DFT-r2SCAN predicts that CaCd2GeSi (I4mm) (on the lattice of CaAg2GeSi) has a ρλ product along [001] of 14.29 10⁻¹⁶ Ω m².
SevenNet-l3i5 (machine-learned potential) predicts that W<sub>2</sub>NbMo (P-1, #2) has an average volume per atom of 16.5 A^3/atom.
SevenNet-0 (machine-learned potential) gives LiAgBiAsO6 (R3) (remark: doubtful: the cell and its end members may not have kept one structure) an energy of mixing ΔE<sub>mix</sub> (reference states: Ag<sub>2</sub>BiAsO<sub>6</sub> and Li<sub>2</sub>BiAsO<sub>6</sub>, both in space group C2) of 11.66 meV atom⁻¹.
DFT-r2SCAN gives Mg<sub>4</sub>Te<sub>5</sub>O<sub>3</sub> (R3, #146) a crystal density of 5.298 g/cm3, a mean NN distance of 2.225 Å, a cell parameter a of 8.812 Å, a c of 10.95 Å, an average distance from O to the nearest atom of 2.108 Å and an average distance from Te to the nearest atom of 2.381 Å.
DFT-r2SCAN gives Y<sub>2</sub>Pt<sub>3</sub>PdSi<sub>2</sub> (P3m1, #156) an e-ph resistivity at 300 K (I ∥ ab) of 16.10 μΩ cm, a phonon-induced electrical resistivity in the c direction at 300 K of 58.29 μΩ cm, an electron-phonon mass enhancement parameter λ of 0.412 and an average distance an electron travels between collisions at 300 K of 7.431 nm.
revTPSS predicts that InGaSb<sub>2</sub> (P3m1, #156) (remark: doubtful: it includes the strain energy of another functional's geometry) has a ΔH<sub>f</sub> of -0.04 eV atom⁻¹.
DFT (LDA) predicts that LuAlB2O6 (R-3) (remark: doubtful) has a hole effective mass (harmonic mean over directions) of 2.187 m0.
r2SCAN+D3(BJ) gives Sc<sub>2</sub>ZnSnO<sub>6</sub> (R3, #146) an average volume per atom of 11.5 A^3/atom.
BEEF-vdW gives Ba<sub>4</sub>BiTaO<sub>8</sub> (Cmmm, #65) (remark: doubtful) an effective mass of electrons of 0.61 m0.
DFT-PBEsol predicts that Sr<sub>2</sub>NbO<sub>4</sub> (I4/mmm, #139) (under an applied pressure of 5 GPa) has an average volume per atom of 13.9 A^3/atom.
DFT-r2SCAN predicts that Na<sub>2</sub>LiRhH<sub>6</sub> (P-3m1, #164) (remark: doubtful) has a hole effective mass (harmonic mean over directions) of 1.684 m0.
DFT-r2SCAN predicts that Pt2Mo-type MoNi<sub>2</sub> (Immm, #71) has a ΔH<sub>f</sub> of -0.04 eV atom⁻¹.
DFT-PBEsol gives Ti2NbAl5 (Pmmm) a ΔH<sub>f</sub> of -0.40 eV atom⁻¹.
rVV10 predicts that cinnabar (HgS) (P3221) has a ΔH<sub>f</sub> of -0.19 eV atom⁻¹. Experiment gives HgS (P3221) a formation enthalpy of -58.2 kJ/mol, or -0.302 eV/atom (298 K, red form).
DFT-PBEsol predicts that TaNb<sub>3</sub>C<sub>2</sub>As<sub>2</sub> (P3m1, #156) (with the lattice vectors of TaNb<sub>3</sub>C<sub>2</sub>P<sub>2</sub>) has a softest optical mode frequency at q = 0 (negative if unstable) of 117.0 cm^-1.
PBEsol+D3 gives K<sub>3</sub>ClI<sub>2</sub> (P-3m1, #164) a ΔH<sub>f</sub> of -1.99 eV atom⁻¹.
PET-OMat-S (machine-learned potential) gives cubic spinel CdIn<sub>2</sub>O<sub>4</sub> (uniaxially strained by -1% along [001]) a softest optical mode frequency at q = 0 (negative if unstable) of 78.35 cm^-1.
DFT-r2SCAN predicts that Li<sub>2</sub>AgPSe<sub>3</sub>S (Cm, #8) has a ΔH<sub>f</sub> of -0.69 eV atom⁻¹.
PET-OMAD-S (machine-learned potential) predicts that V<sub>3</sub>PdN (Pm-3m, #221) has a Voigt–Reuss–Hill shear modulus of 77.39 GPa, an E<sub>Hill</sub> of 208.9 GPa, a second-order elastic constant C<sub>11</sub> of 399.4 GPa, a second-order elastic constant C<sub>12</sub> of 148.6 GPa, a second-order elastic constant C<sub>44</sub> of 55.44 GPa and a Hill-averaged Poisson ratio of 0.350.
QSGW gives Sc<sub>3</sub>AlN<sub>4</sub> (Pm-3m, #221) (under an applied pressure of 15 GPa) a calculated minimum direct band gap of 1.359 eV.
r2SCAN+rVV10 gives HfVS<sub>2</sub>Te<sub>2</sub> (P-3m1, #164) a magnetic moment per atom of 0.22 μB per atom.
DFT-HSE06 predicts that Zn<sub>4</sub>SSe<sub>3</sub> (P3m1, #156) (under an applied pressure of 3 GPa) has a ΔV/V<sub>0</sub> of -4.149 %.
DFT-r2SCAN gives Mg<sub>3</sub>CdSTe<sub>3</sub> (R3m, #160) (remark: doubtful) a hole effective mass (harmonic mean over directions) of 0.438 m0.
SCAN+rVV10 predicts that TaVSiC3 (P3m1) has a ΔH<sub>f</sub> of -0.01 eV atom⁻¹.
DFT-r2SCAN gives PdIn<sub>2</sub> (Fm-3m, #225) an average volume per atom of 21.9 A^3/atom.
HSE12+SOC gives In<sub>4</sub>PSb<sub>3</sub> (P3m1, #156) an average volume per atom of 32.3 A^3/atom.
PET-OMat-S (machine-learned potential) gives K<sub>2</sub>CoO<sub>2</sub>F (P-3m1, #164) a K<sub>0</sub> of 62 GPa.
DFT-r2SCAN gives Pb<sub>2</sub>BO<sub>3</sub>Br (P321, #150) a cell parameter a of 4.996 Å, a c of 6.767 Å, a crystal density of 6.279 g/cm3 and a mean NN distance of 1.934 Å. Measurements on it find a = 4.96, c = 6.733 Å.
PET-OMat-S (machine-learned potential) predicts that BaNi<sub>2</sub>As<sub>2</sub> (P-3m1, #164) (remark: without LO-TO splitting) has a maximum zone-center phonon frequency (no LO-TO splitting) of 263 cm^-1. Experimentally, BaNi2As2 (tetragonal ThCr2Si2-type, I4/mmm) has a highest zone-centre phonon of 235.2 cm⁻¹ (single crystal, 300 K, polarised Raman scattering).
DFT-HSE06 gives CaMgLaWO<sub>6</sub> (Cm, #8) a calculated energy gap of 0.00 eV.
DFT-HSE06 gives Hf<sub>2</sub>V<sub>3</sub>Ni (R-3m, #166) (with the lattice vectors of Ta<sub>2</sub>V<sub>3</sub>Ni) an electronic density of states near the Fermi level (within about 0.2 eV) of 0.626 states/eV per atom.
DFT-HSE06 gives HfZnBi (I4/mmm) (on the lattice of TiZnBi) an electronic density of states near the Fermi level (within about 0.2 eV) of 0.349 states/eV per atom.